{"compound": "rhombohedral CoRh(10-10) surface", "space_group": "R-3m", "system": "slab thickness = 6.1 Å", "method": "r²SCAN", "magnetization M [μB per atom]": 1.54}
{"compound": "rhombohedral InTl(10-10) surface", "space_group": "R-3m", "system": "slab thickness = 4.0 Å", "method": "PBE", "surface energy σ [J m-2]": 0.32}
{"compound": "AlN", "space_group": "F-43m", "system": "(110) surface, 9.2 Å film", "method": "HSE06@PBE", "electron affinity (EA) [eV]": 2.58, "expt.": "AlN (P63mc): electron affinity = 1.9 eV"}
{"compound": "monoclinic VBiS2Se2", "space_group": "Pm", "system": "2D slab, number of layers: 1", "method": "PBE+D3(BJ)", "average nearest-neighbour interatomic distance [angstrom]": 2.458, "thickness between the outermost atoms [angstrom]": 3.108, "lattice parameter along the a axis [angstrom]": 3.587, "length of lattice vector b [angstrom]": 6.776}
{"compound": "hexagonal MnB2", "space_group": "P6/mmm", "method": "PBE", "remark": "not the ground state", "volume [Å³ per atom]": 7.6, "expt.": "volume = 7.92 Å³/atom (diffraction)"}
{"compound": "rhombohedral CdCl2", "space_group": "R-3m", "system": "2D slab, 3 layers thick", "method": "LDA", "ionisation energy [eV]": 7.95}
{"compound": "HfSnGeSiO8", "space_group": "C2", "method": "r²SCAN", "remark": "doubtful: it includes the strain energy of another functional's geometry", "formation enthalpy [eV per atom]": -2.44}
{"compound": "monoclinic GaAl2Sc3N6", "space_group": "C2/m", "method": "MACE-MPA-0 (machine-learned potential)", "bulk elastic modulus [GPa]": 207}
{"compound": "trigonal Ta2ZrC3", "space_group": "P-3m1", "method": "r²SCAN", "density of electronic states g(E) within roughly 0.4 eV on either side of the Fermi level [states/eV per atom]": 0.271}
{"compound": "Au", "space_group": "Fm-3m", "system": "(110) surface, 4.3 Å film", "method": "EAM (force field)", "surface energy σ [J m-2]": 0.96, "expt.": "Au (Fm-3m): mean surface energy = 1.4 J/m² (solid-vapor)"}
{"compound": "cubic PtZrSi", "space_group": "F-43m", "method": "HSE06@PBE", "calculated VBM–CBM gap [eV]": 1.60}
{"compound": "Ga4AlAs2P2Sb", "space_group": "Cm", "method": "GFN1-xTB (tight binding)", "energy relative to the composition-weighted average of Ga4AlAs4Sb and Ga4AlP4Sb in their Cm forms [meV per atom]": -18.52}
{"compound": "M-YTaO4", "space_group": "C2/c", "system": "(010) surface, 16.6 Å film", "method": "MACE-MPA-0+D3(BJ) (machine-learned potential)", "surface energy σ [J m-2]": 1.50}
{"compound": "rhombohedral In2ScYN4", "space_group": "R3m", "system": "Ba dopant on an Y site, 1-in-4 replacement", "method": "LDA", "remark": "doubtful: it includes the strain energy of another functional's geometry", "energy of substitution [eV]": 5.80}
{"compound": "hexagonal BP", "space_group": "P63/mmc", "system": "2D slab, 3 layers thick", "method": "HSE06", "calculated Eg^dir [eV]": 0.542, "expt.": "BP (F-43m): smallest direct gap = 4.25 eV (film, photo- and electroreflectance)"}
{"compound": "triclinic AlIn5As6", "space_group": "P1", "system": "Pb dopant on an In site (site 2 of 5), 1-in-20 replacement", "method": "PET-OMat-S+D3(BJ) (machine-learned potential)", "energy of substitution [eV]": 0.97}
{"compound": "trigonal ordered Sn0.25Si0.75(11-20) surface", "space_group": "P3m1", "system": "4.0 Å thick hydrogen-passivated film", "method": "PBE", "ionisation energy [eV]": 5.55}
{"compound": "rock-salt NaBr(0 0 1) surface", "space_group": "Fm-3m", "system": "slab thickness = 11.9 Å", "method": "LDA", "calculated VBM–CBM gap [eV]": 4.02, "expt.": "bulk NaBr (rock-salt, Fm-3m): band gap = 7.5 eV (approximate)"}
{"compound": "AlBN2", "system": "film with its surfaces parallel to the (11-20) planes, ~9 Å thick ({110} of the parent cubic lattice), outermost N replaced by Sb", "method": "PBEsol", "electron affinity (EA) [eV]": 3.73}
{"compound": "Hf2ZrC3", "space_group": "P-3m1", "system": "(10-10) surface, 11.3 Å film", "method": "PBEsol", "work function φ [eV]": 3.86}
{"compound": "rhombohedral Al4Mg(10-11) surface", "space_group": "R-3m", "system": "slab thickness = 7.6 Å", "method": "PBE", "remark": "doubtful", "density of electronic states g(E) within roughly 0.2 eV on either side of the Fermi level [states/eV per atom]": 0.446}
{"compound": "trigonal Co2Ir", "space_group": "P-3m1", "system": "neutral vacancy on the Co sublattice, 27-atom host supercell", "method": "PBEsol", "remark": "not the ground state", "avg. 1NN radial relaxation around the defect (+ outward, − inward) [angstrom]": 0.000, "maximum host-atom displacement Δr_max [angstrom]": 0.038}
{"compound": "rhombohedral CaGeSi", "space_group": "R3m", "method": "r²SCAN", "volume [Å³ per atom]": 23.1}
{"compound": "monoclinic Ga2Te2ClI", "space_group": "P2/m", "system": "2D slab, number of layers: 1", "method": "HSE06@PBE", "calculated VBM–CBM gap [eV]": 2.51}
{"compound": "orthorhombic ordered Mg0.5Cd0.5", "space_group": "Amm2", "method": "PBE", "density of electronic states g(E) within roughly 0.4 eV on either side of the Fermi level [states/eV per atom]": 0.275}
{"compound": "trigonal VMoS2Se2", "space_group": "P3m1", "system": "neutral interstitial H atom, vs. pure elements, 24 atoms/cell", "method": "optB86b-vdW", "remark": "doubtful: it includes the strain energy of another functional's geometry", "formation enthalpy [eV]": -0.05}
{"compound": "monoclinic TiMgO3", "space_group": "C2/m", "method": "rigid-ion Morse (force field)", "remark": "without LO-TO splitting", "highest phonon wavenumber at q = 0 (without LO–TO splitting) [cm⁻¹]": 815, "expt.": "TiMgO3 (R-3): highest zone-centre phonon = 714 cm⁻¹ (powder, 293 K, Raman spectroscopy)"}
{"compound": "orthorhombic ordered Ge0.5Si0.5O2", "space_group": "Pmn21", "method": "PBEsol", "lattice parameter along the a axis [angstrom]": 2.781, "length of lattice vector b [angstrom]": 8.651, "cell length c [angstrom]": 4.302}
{"compound": "monoclinic Al6NbTi", "space_group": "C2/m", "method": "r²SCAN+D3(BJ)", "density of electronic states g(E) within roughly 0.4 eV on either side of the Fermi level [states/eV per atom]": 0.299}
{"compound": "Ba3CaF4Cl4", "space_group": "I4mm", "method": "PBE", "ρ_calc [g/cm3]": 4.061, "average nearest-neighbour interatomic distance [angstrom]": 2.708, "lattice parameter along the a axis [angstrom]": 6.125, "cell length c [angstrom]": 14.60, "average bond length from Ca to its 4 closest atoms [angstrom]": 2.312, "average bond length from Ba to its 4 closest atoms [angstrom]": 2.700}
{"compound": "rhombohedral Ag4SrAsSb", "space_group": "R3m", "system": "Te dopant on an As site, 1-in-4 replacement", "method": "PBEsol", "energy of substitution [eV]": -0.05}
{"compound": "InZr2C MAX phase(10-10) surface", "system": "slab thickness = 8.7 Å", "method": "SevenNet-l3i5 (machine-learned potential)", "surface energy σ [J m-2]": 1.48}